At the LDA level, V_N^0 in rock-salt zirconium mononitride in Fm-3m, No. 225 (32-atom host supercell) shows a mean density of states in a window of roughly ±0.4 eV centred on E_F of 0.361 states/eV per atom.
According to GGA-PBEsol, H_i^0 in normal spinel magnesium orthostannate (28-atom cell, chemical potentials of the pure elements) has a defect formation energy of 1.13 eV.
At the GGA-PBEsol level, V_S^0 in zinc-blende cadmium(II) sulfide in F-43m, No. 216 (32-atom host supercell, S-rich regime) shows a defect formation energy of 2.78 eV.
According to GGA-PBE, the (10-11) surface of GeP3 in R-3m (15.4 Å film) has a work function φ of 4.40 eV.
At the MACE-MPA-0 (machine-learned potential) level, the (100) face of zirconium tantalum iridium silicide (ZrTaIr2Si2) in Pmn21, No. 31 (7.8-Å-thick slab) shows a specific surface energy of 2.58 J m-2.
At the r²SCAN level, the (100) face of iron cobalt boride (FeCoB2) in I-4m2, No. 119 (5.8-Å-thick slab) (remark: doubtful) shows a work function φ of 4.79 eV.
At the GGA-PBEsol level, ZrMoP2 in P-6m2 shows a unit-cell edge length a of 3.286 Å, a c lattice constant of 6.797 Å, a density ρ of 6.510 g/cm³, an average nearest-neighbor distance ⟨d_NN⟩ of 2.499 Å and a shortest interatomic distance d_min of 2.448 Å.
At the PET-OMAD-S (machine-learned potential) level, the (11-20) surface of MgZnSe2 in P3m1 (6.2 Å film) shows a specific surface energy of 0.40 J m-2.
At the GGA-PBEsol level, lithium orthotitanate (Li4TiO4) in Cmcm, No. 63 shows a unit-cell edge length a of 7.892 Å, a b-axis lattice constant of 7.377 Å and a c lattice constant of 6.108 Å.
According to r²SCAN, rock-salt InSe in Fm-3m has a bulk elastic modulus of 58 GPa. Measurements on it find a bulk modulus of 51.2 GPa (rock-salt, high-pressure phase, equation of state extrapolated to zero pressure, powder XRD).
According to RPBE, cobalt hafnium zirconium silicide (Co4HfZrSi4) in C2/m, No. 12 has a mean density of states in a window of roughly ±0.2 eV centred on E_F of 0.509 states/eV per atom.
At the HSE06@PBE level, the (100) face of lead dibromide (PbBr2) in P42/mnm, No. 136 (17.6-Å-thick slab) (remark: doubtful: the step to a band edge, which was taken from another method's bands, may not hold here) shows a calculated bandgap of 3.32 eV. As measured, bulk PbBr2 (Pnma) has an optical gap of 3.93 eV (8 K, two-photon excitation spectroscopy).
At the HSE06@PBE level, the (001) SiGe surface in Pmma, No. 51 (22.0 Å layer with hydrogen surface passivation) shows an ionization potential (IP) of 4.79 eV.
According to GGA-PBE, a neutral N vacancy (site 1 of 2) in TaNbN in P31m (27-atom cell, from the pure elements) has a defect formation energy of 3.23 eV.
At the GGA-PBE level, Ta3Nb4VC2N6 in Cm shows a calculated bandgap of 0.00 eV.
According to MACE-MPA-0 (machine-learned potential), KNaSb2O6 in R3, No. 146 has a modulus of rigidity (Hill average) of 30.11 GPa, a VRH-averaged elastic modulus E of 75.39 GPa, a highest Γ-point phonon frequency of the simulation cell of 633.8 1/cm, a mixing enthalpy with respect to R-3 NaSbO3 and R-3 KSbO3 of 19.1 meV/atom, an isotropic Poisson ratio (VRH) of 0.252 and a polycrystalline longitudinal elastic wave velocity v_l of 4.525 km s⁻¹.
According to PET-OMat-S (machine-learned potential), Bi_Mo (site 1 of 3) in Mo2SSe3 in P-6m2, No. 187 (1-in-12 replacement) (remark: doubtful: it includes the strain energy of another functional's geometry) has a substitution energy of 4.70 eV.
According to HSE06@PBE, the (100) surface of orthorhombic MgGeN2 in Pna21 (8.3 Å film) has an electron affinity (EA) of 3.29 eV.
At the GGA-PBE level, LiPbOI in C2/m, No. 12 shows a formation energy of -1.25 eV/atom.
According to GGA-PBE, the (010) face of indium scandium aluminum nitride (In2ScAlN4) in Cm, No. 8 (5.2-Å-thick slab) has a calculated bandgap of 0.72 eV.
At the PBE+D3(BJ) level, a sheet of BiSbS3 in P21/m (2 layers) shows a cleavage energy E_cl of 0.35 J m-2.
According to GGA-PBEsol, the (11-20) surface of SnCdSeTe in R3m (8.5 Å film) has an average nearest-neighbor distance ⟨d_NN⟩ of 2.728 Å, a film thickness measured between the outermost atomic centers of 7.306 Å and a shortest interatomic distance d_min of 2.672 Å.
At the GGA-PBEsol level, the (11-20) surface of Al2B3As5 in R3m (3.6 Å film) shows a specific surface energy of 0.60 J m-2.
At the LDA level, the (100) surface of LiC in Immm (9.1 Å film) (remark: doubtful: it includes the strain energy of another functional's geometry) shows a specific surface energy of 0.61 J m-2.